DFT results

- Ge1 P1 (C2/m, no. 12), Si-for-Ge substitution (Si_Ge) (site 3 of 3), 1 in every 18 substituted: HSE06@PBE calculated widest DOS gap near the Fermi level EF 0.755 eV, calculated energy gap between occupied and unoccupied states 0.755 eV [experiment: undoped Ge1 P1 (C2/m): band gap 0.9 eV]
- w-BN (P63mc), Ge substituting for B, 1 in 18: GGA-PBEsol lattice parameter a 2.576 Å, cell length c 4.278 Å, mean distance between the dopant and its 4 nearest neighbours 1.795 Å, change in average atomic volume 4.457 %
- ZrGa2 (Cmmm), (010) surface, 13.0 Å film: vdW-DF-C09 DOS near EF (about ±0.2 eV) 0.353 states/eV per atom
- S1 Se1 Zr1 (P3m1, no. 156), 2D sheet, 2 layers thick: HSE06@PBE E_vac − E_VBM 6.30 eV
- Mg1 P1 Pd5 (P4/mmm, no. 123): r2SCAN meta-GGA (remark: doubtful) DOS near EF (about ±0.4 eV) 0.298 states/eV per atom
- Mo2Se2STe, sheet: HSE06 hybrid DFT E_vac − E_VBM 5.67 eV
- FeCl2 (R-3m), sheet, 3 layers: rev-vdW-DF2 DOS near EF (about ±0.2 eV) 0.803 states/eV per atom, spin polarization near the Fermi level -100 %, max. atomic spin moment ms 3.498 Bohr magnetons
- rhombohedral Sb₂Se₃ (R3̄m, no. 166), 2D sheet, 1L: DFT-LDA E_vac − E_VBM 5.64 eV [experiment: Sb2Se3 (orthorhombic, Pbnm setting, Pnma): ionisation energy 5.13 eV ((100) face, XPS valence band edge and secondary electron cut-off)]
- AlGaN2 (Pmn21): r2SCAN meta-GGA formation energy -1.14 eV/atom
- Se3 Zr1 (P2₁/m, no. 11), neutral Se self-interstitial (Seᵢ), calculated in a cell of 32 atoms: r²SCAN+rVV10 DOS near EF (about ±0.4 eV) 0.123 states/eV per atom
- zinc-blende GaBi (F-43m): GGA-PBE DOS near EF (about ±0.2 eV) 0.092 states/eV per atom
- α-GeSe (Pnma), sheet, 1 layer: optB86b-vdW (remark: doubtful: it includes the strain energy of another functional's geometry) formation energy -0.14 eV/atom
- In2CS (R3m), (11-20) surface, 5.8 Å film: PET-OMat-S (machine-learned potential) surface energy per unit area 0.77 J/m2
- Ge2 Si2 Ta1 W1, thin (100)-oriented layer, film thickness ~8 Å, plane indexed on the ordered lattice: RPBE work function 4.23 eV
- 4H-GaSe, 2D sheet, 4 layers thick: PBE+D3(BJ) CBM depth below vacuum 4.11 eV [experiment: GaSe (phase not stated): electron affinity 3.35 eV]
- As3 Nb4 P1 (010) surface (Cm, no. 8), t_film = 8.5 Å: PET-OMAD-S (machine-learned potential) surface energy per unit area 2.45 J/m2